## TlAgHgSe3 in Cm
HSE06 results
magnetic moment: 0.00 μB per atom

## Bi16HfO19(SO3)7 in P1, No. 1
HSE06 results
theoretical band gap: 3.46 eV

## B2AsP in I-42d, No. 122
r2SCAN results
remark: no self-trapped carrier was found
hole self-trapping energy: 0.00 eV

## WZ InP
r²SCAN+rVV10 results
bulk modulus: 70 GPa
measured: InP (cubic, F-43m): bulk modulus = 71 GPa

## GaTaO4 in C2/m, No. 12
HSE06 results
theoretical band gap: 5.85 eV
measured: GaTaO4 (P2/c): band gap = 4.61 eV (powder, diffuse reflectance)

## Bi2O2Te in I4/mmm
PBEsol results
bulk modulus: 81 GPa

## γ-In2S3 in P-3m1
HSE06 results
theoretical band gap: 1.42 eV
measured: In2S3 (γ, P-3m1): optical gap = 1.44 eV (300 K, Sb-doped, absorption)

## AlGeSe3 in P-31m, No. 162
r²SCAN+rVV10 results
elongation of the equilibrium shape: 1
flatness of the equilibrium shape: 3.45
share of the equilibrium shape on its main form of face: 58 %
mean surface energy of the equilibrium shape: 0.27 J/m²
formation energy of a 5 nm particle: -0.557 eV per atom
sphericity of the equilibrium shape: 0.73

## LiZnBO3 in Cc, No. 9
HSE06 results
formation energy: -2.16 eV per atom

## (110) NiGaAl surface in F-43m, No. 216, no spin
PBEsol results
surface energy: 1.54 J/m²

## (02-21) Hf2NiAl3 surface in R-3m, No. 166
r2SCAN results
work function: 4.06 eV

## Ba2Bi2O5 in P2_1/c, No. 14
derived from a search for surface states (r²SCAN) results
share of the crystal's semilocal gap that the face keeps: 100 %